Calculated properties

Formula; Space group; System; Method; Remark; Result; expt.
Na2ScSbS4; P2/m; -; r2SCAN; -; static relative permittivity 35.6; -
Mg2Zn3Te5; I-4m2; +1.5% uniaxial strain parallel to [110]; HSE12s; -; computed band gap 2.49 eV; -
Na4HClBr2; P2/m; -; LDA; -; harmonic average of the effective mass of holes over crystal directions 1.961 m₀; -
LiScS2; P-3m1; -; LDA; -; computed band gap 1.04 eV; -
Ca2SnPb3Te6; C2; -; optB88-vdW; -; computed band gap 0.99 eV; -
CoAgTe4; P2/m; under 1 GPa; LDA; -; wavenumber of the lowest-lying optical phonon at the Brillouin zone centre (negative if imaginary) 71.50 cm^-1; -
Ga2Al5P4Bi3; R3m; -; rev-vdW-DF2; doubtful: it includes the strain energy of another functional's geometry; ΔHf -0.20 eV per atom; -
AlIn3P3Sb; Pm; -; r2SCAN; -; "highest Γ-point phonon frequency of the simulation cell 417.2 cm^-1; enthalpy of mixing ΔH_mix from the Pmm2 end members In4P3Sb and Al4P3Sb 6.801 meV/atom"; -
MgCdTe2; P-4m2; +3% biaxial strain in the (001) plane, other dimensions held; PBEsol0; -; computed band gap 2.54 eV; -
VSn2S2Se4; P3m1; -; MS-B86bl; doubtful: it includes the strain energy of another functional's geometry; ΔHf -0.36 eV per atom; -
HfSeH2; Pmn21; +1% uniaxial strain parallel to [100]; PBEsol; without LO-TO splitting; ω_max(Γ) 1380 cm^-1; -
ScZr2MgN; P4/mmm; biaxial ε∥ = +2.4%, (001) plane; HSE06; -; volume 18.8 Å3/atom; -
Ge2SnS2Se; P3m1; -; PBEsol; -; "C44 40.96 GPa; Hill-averaged Poisson ratio 0.239; longitudinal sound speed in the polycrystalline material 4.169 km/s; isotropic aggregate VS 2.441 km/s; Debye temperature ΘD from the average sound velocity 289.3 K"; -
SrAl2O4; C2; -1.5% biaxial strain in the (010) plane; r2SCAN; -; volume 13.5 Å3/atom; unstrained SrAl2O4 (P21): volume 13.71 Å³/atom (diffraction)
Rb2GeSeTe; P21/m; -; LDA; doubtful: it includes the strain energy of another functional's geometry; ΔHf -0.72 eV per atom; -
Co3Cu; I4/mmm; -; HSE03; -; computed band gap 0.00 eV; -
CsAg2YCl6; R-3; -; LDA; doubtful; harmonic average of the effective mass of holes over crystal directions 2.761 m₀; -
Sn4S5Se3; Pm; -; r2SCAN+D3(BJ); -; average Sn-site bond length (6 nearest neighbors) 2.623 Å; -
NbAgCo4; F-43m; -; PBEsol; -; wavenumber of the lowest-lying optical phonon at the Brillouin zone centre (negative if imaginary) 136.8 cm^-1; -
VPdSb; F-43m; at 2.5 GPa; r2SCAN; doubtful: the result may have an error that comes from the set-up or the analysis; wavenumber of the lowest-lying optical phonon at the Brillouin zone centre (negative if imaginary) -175.1 cm^-1; -
sphalerite (ZnS); -; biaxial ε∥ = +1%, (111) plane; Stillinger-Weber (force field); -; "strain energy Es 1.164 meV/atom; average of the two in-plane principal stresses (tension taken as positive) 0.924 GPa"; -
ZrPd6Sb; P4/mmm; -; HSE06; doubtful: it includes the strain energy of another functional's geometry; ΔHf -0.77 eV per atom; -
gamma-InSe; -; +3% uniaxial strain parallel to [1-100]; PBEsol+D3; -; volume 28.8 Å3/atom; -
MgCrF6; R-3; -; HSE06; -; volume 12.9 Å3/atom; volume 12.29 Å³/atom (diffraction)